DFT-r2SCAN predicts that tetragonal ordered GaP0.75As0.25 (I-42m) has a V/N of 20.8 Å^3/atom.

DFT-r2SCAN gives rhombohedral FeCoNi3 (R3m) (at a pressure of 4 GPa) a V/N of 10.6 Å^3/atom.

DFT (LDA) predicts that monoclinic ordered In0.25Ga0.125Al0.625N (Cm) has a V/N of 11.5 Å^3/atom.

DFT-HSE06 predicts that β-MoSi2 (uniaxial strain ε = -1.5% along [11-20]) has a V/N of 13.0 Å^3/atom. Experiment gives unstrained MoSi2 (I4/mmm) a volume of 13.42 Å³/atom (diffraction).

PET-OMat-S (machine-learned potential) gives hexagonal NpAlGa (P6/mmm) (ε_biax = +3.6% in the (0001) plane) a V/N of 20.0 Å^3/atom.

rev-vdW-DF2 predicts that rhombohedral SrGe2P2 (R-3m) (uniaxial strain ε = -0.75% along [0001]) has a V/N of 22.1 Å^3/atom.

SOGGA11 gives trigonal W2CoPd2Si4 (P3m1) a V/N of 15.6 Å^3/atom.

DFT-r2SCAN predicts that monoclinic ordered CoSi0.5Ge0.5 (Cm) (uniaxial strain ε = +0.8% along [001]) has a V/N of 12.2 Å^3/atom.

SevenNet-0 (machine-learned potential) predicts that tetragonal TiNi4Al5 (P4/mmm) (ε_biax = +2% in the (001) plane) has a V/N of 13.0 Å^3/atom.

DFT-r2SCAN gives orthorhombic IrMoO5 (Amm2) (at a pressure of 2 GPa) a V/N of 12.9 Å^3/atom.

MACE-MPA-0 (machine-learned potential) predicts that CsCl-type CoSi (ε_biax = -4.5% in the (001) plane) has a V/N of 10.4 Å^3/atom.

DFT-PBEsol predicts that tetragonal Sr5Ag (P4/mmm) (ε_biax = +2% in the (100) plane) has a V/N of 44.8 Å^3/atom.

DFT (LDA) predicts that orthorhombic RbTlAu2I4 (I222) has a V/N of 34.5 Å^3/atom.

HSE12 gives tetragonal BaCu2Ga2 (P4/nmm) a V/N of 21.8 Å^3/atom.

HISS predicts that rhombohedral Ir3Al3Si (R-3m) has a V/N of 14.4 Å^3/atom.

DFT-r2SCAN predicts that orthorhombic Zr4N3 (Cmmm) (ε_biax = +2.4% in the (001) plane) has a V/N of 14.3 Å^3/atom.